Within r2SCAN, a gallium-for-antimony substitution in chalcostibite copper antimony disulphide (Pnma) (1 of 8 replaced) is found to have a calculated max. energy gap near E_F of 0.941 eV and a calculated highest occupied to lowest unoccupied eigenvalue gap of 0.941 eV. Experimentally, undoped CuSbS2 (Pnma) has a band gap of 1.5 eV.
A nitrogen-for-carbon substitution (site 3 of 8) in C8Si5Ti3 (Pm) (1 of 16 replaced) was studied in revPBE0, where its calculated max. energy gap near E_F equals 1.536 eV, its total spin moment per cell equals 1 Bohr magnetons and its maximum local spin moment equals 0.138 Bohr magnetons.
A germanium-for-nitrogen substitution in calcium magnesium nitride (P-3m1) (1 of 18 replaced) was studied in LDA, where its calculated max. energy gap near E_F equals 0.987 eV and its calculated highest occupied to lowest unoccupied eigenvalue gap equals 0.000 eV. Measurements on undoped CaMg2N2 (trigonal P-3m1) find a band gap of 3.2 eV (powder, 300 K, diffuse reflectance).
Within r2SCAN+rVV10, an yttrium-for-titanium substitution in ilmenite nickel titanium trioxide (1 of 8 replaced) (remark: not the ground state) is found to have a calculated max. energy gap near E_F of 1.832 eV and a calculated highest occupied to lowest unoccupied eigenvalue gap of 0.000 eV.
Within RS-DDH, RbTlO (rubidium thallium oxide) (C2/m) is found to have a calculated max. energy gap near E_F of 2.612 eV and a calculated highest occupied to lowest unoccupied eigenvalue gap of 2.612 eV.
Within r2SCAN, a strontium-for-potassium substitution (site 2 of 2) in Cl6K2NaSb (R3) (1 of 8 replaced) (remark: doubtful: a missing or small moment may come from starting with too little spin, or none) is found to have a calculated max. energy gap near E_F of 3.513 eV and a calculated highest occupied to lowest unoccupied eigenvalue gap of 0.000 eV.
Within PBEsol, a gallium-for-scandium substitution (site 1 of 3) in Y2Sc3InN6 (yttrium scandium indium nitride) (Pm) (1 of 6 replaced) is found to have a calculated max. energy gap near E_F of 0.775 eV and a calculated highest occupied to lowest unoccupied eigenvalue gap of 0.775 eV.
monoclinic lanthanum orthotantalate was studied in HISS, where its calculated max. energy gap near E_F equals 5.935 eV and its calculated highest occupied to lowest unoccupied eigenvalue gap equals 5.935 eV.
Within HSE06, a neutral Mo-on-In antisite in Mo3InS3 (P63/m) (28-atom cell) is found to have a calculated max. energy gap near E_F of 0.443 eV, a calculated highest occupied to lowest unoccupied eigenvalue gap of 0.443 eV, a total spin moment per cell of 5 Bohr magnetons and a maximum local spin moment of 3.053 Bohr magnetons.
An iridium-for-cobalt substitution in Sr2CoTaO6 (strontium cobalt tantalum oxide) (Fm-3m) (1 of 4 replaced) was studied in r2SCAN (remark: doubtful), where its calculated max. energy gap near E_F equals 1.003 eV.
cadmium silicon diphosphide (I-42d) was studied in r2SCANh, where its calculated max. energy gap near E_F equals 2.092 eV and its calculated highest occupied to lowest unoccupied eigenvalue gap equals 2.092 eV. Measurements on CdSiP2 (I-42d) find a band gap of 2.2 eV.
Within PBEsol, a neutral missing nitrogen atom (site 2 of 7) in Y2Sc4InN7 (yttrium scandium indium nitride) (Imm2) (28-site supercell) is found to have a calculated max. energy gap near E_F of 0.220 eV and a calculated highest occupied to lowest unoccupied eigenvalue gap of 0.000 eV.
An iodine-for-bromine substitution (site 1 of 2) in AgBr6Na2Sb (R3) (1 of 24 replaced) was studied in MS1, where its calculated max. energy gap near E_F equals 1.921 eV and its calculated highest occupied to lowest unoccupied eigenvalue gap equals 1.921 eV.
Within r2SCAN+D3(BJ), a neutral missing calcium atom in CaMg2S3 (calcium magnesium sulfide) (P-3m1) (24-site supercell) (remark: doubtful: the moment doesn't fit the electron count, so bands are partly filled on this k-mesh) is found to have a calculated max. energy gap near E_F of 3.375 eV and a calculated highest occupied to lowest unoccupied eigenvalue gap of 0.000 eV.
Within HSE06, neutral zinc on the cadmium site (site 1 of 6) in Cd6S2Se5Zn (R3m) (42-site supercell) is found to have a calculated max. energy gap near E_F of 1.614 eV and a calculated highest occupied to lowest unoccupied eigenvalue gap of 1.614 eV.
Within HSE06+D3(BJ), Cl6SbSe11 (P1) (closely spaced impurity pair) (remark: doubtful: the cells may differ in a second way, such as a distortion that only some of them made, so their differences needn't come from the stated change) is found to have a calculated max. energy gap near E_F of 1.144 eV and a calculated highest occupied to lowest unoccupied eigenvalue gap of 1.144 eV.
A magnesium-for-tin substitution in rocksalt stannous telluride (Fm-3m) (1 of 16 replaced) was studied in HLE17, where its calculated max. energy gap near E_F equals 0.613 eV and its calculated highest occupied to lowest unoccupied eigenvalue gap equals 0.613 eV. Measurements on undoped SnTe (rock-salt, Fm-3m) find a band gap of 0.3 eV (0 K, direct).
Within HSE06, an antimony-for-tellurium substitution in GeLi2MgTe4 (I-4) (1 of 16 replaced) is found to have a calculated max. energy gap near E_F of 1.096 eV, a calculated highest occupied to lowest unoccupied eigenvalue gap of 1.096 eV, a total spin moment per cell of 1 Bohr magnetons and a maximum local spin moment of 0.340 Bohr magnetons.
A zinc-for-cadmium substitution (site 3 of 5) in Cd5MgS4Te2 (Cm) (1 of 15 replaced) was studied in HSE06, where its calculated max. energy gap near E_F equals 1.730 eV and its calculated highest occupied to lowest unoccupied eigenvalue gap equals 1.730 eV.
Within HSEsol, neutral zinc on the magnesium site (4-fold site) in Mg2S5TeZn4 (P3) (36-site supercell) is found to have a calculated max. energy gap near E_F of 3.155 eV and a calculated highest occupied to lowest unoccupied eigenvalue gap of 3.155 eV.
A neutral Ga-on-As antisite (next to 3 B) in InGaB2As4 (P1) (32-atom cell) was studied in AK13, where its calculated max. energy gap near E_F equals 0.680 eV and its calculated highest occupied to lowest unoccupied eigenvalue gap equals 0.000 eV.
GeI6Mn2 (P-31m) was studied in LDA (remark: not the ground state), where its calculated max. energy gap near E_F equals 1.192 eV and its calculated highest occupied to lowest unoccupied eigenvalue gap equals 1.192 eV.
A sulfur-for-oxygen substitution in magnesium selenate (I-4) (1 of 16 replaced) was studied in r2SCAN, where its calculated max. energy gap near E_F equals 3.739 eV and its calculated highest occupied to lowest unoccupied eigenvalue gap equals 3.739 eV.
A neutral missing gallium atom (site 1 of 2) in InGa4AlSb6 (indium gallium aluminum antimonide) (P2) (24-site supercell) was studied in HSE06, where its calculated max. energy gap near E_F equals 0.549 eV and its calculated highest occupied to lowest unoccupied eigenvalue gap equals 0.000 eV.